Calculated properties

## LaCaPTe in R3m, No. 160
LDA results
cell volume per atom: 28.1 Å³ per atom

## Ta2WMo in P4mm
PBEsol results
cell volume per atom: 16.5 Å³ per atom

## SnAuLa in P6_3mc, No. 186, +2% biaxial strain parallel to (0001)
r²SCAN results
cell volume per atom: 26.7 Å³ per atom

## ordered Sn0.8Ge0.2S0.8Se1.2 in P3m1, No. 156
rVV10 results
cell volume per atom: 24.9 Å³ per atom

## AlCuMg2Se4 in I-42m, No. 121
HSE06 results
cell volume per atom: 24.1 Å³ per atom

## Ni3PtSi2 in P4mm, No. 99
r²SCAN results
cell volume per atom: 12.0 Å³ per atom

## MnV3Ta2 in R-3m, No. 166
r²SCAN results
cell volume per atom: 14.4 Å³ per atom

## Ga3Ir3TiHf2Mg3 in Imm2, No. 44, +1.2% biaxial strain parallel to (001)
PET-OMAD-S (machine-learned potential) results
cell volume per atom: 15.8 Å³ per atom

## GaIr2Nb in I4/mmm, No. 139
HSE06 results
cell volume per atom: 14.9 Å³ per atom

## InAuRhY in Pmmm, No. 47
PBEsol results
cell volume per atom: 19.1 Å³ per atom

## CdZnCuMgSe4 in I-4, No. 82, at 4 GPa
HSE06 results
cell volume per atom: 23.1 Å³ per atom

## Ir in R-3m
TPSS results
cell volume per atom: 14.4 Å³ per atom
experiment: Ir (Fm-3m): volume 14.15 Å³/atom (diffraction)